Computed values

Formula & Space group & Case & Functional & Volume [Å³ per atom] & expt. \\
\hline
InGaN2 & I-42d & +0.5% biaxial strain in the (001) plane & PBEsol & 13.3 & - \\
Rb2ScInI4Br2 & #2 & - & PBEsol & 40.1 & - \\
LuPtP & #38 & - & SevenNet-0 (machine-learned potential) & 18.4 & - \\
CaSiO3 & #19 & - & SevenNet-0+D3(BJ) (machine-learned potential) & 13.5 & CaSiO3 (P-1): volume 13.23 Å³/atom (diffraction) \\
defect chalcopyrite CdAl2Se4 & #82 & - & Hartree-Fock & 28.4 & volume 25.20 Å³/atom (diffraction) \\
CoNiB2 & Amm2 & at 4 GPa & HSE12s & 7.5 & - \\
ScInN2 & R3m & -0.5% biaxial strain in the (0001) plane & PET-MAD-S 1.6+D3(BJ) (machine-learned potential) & 14.8 & - \\
BeZn2SeTe2 & #156 & - & PBEsol & 24.0 & - \\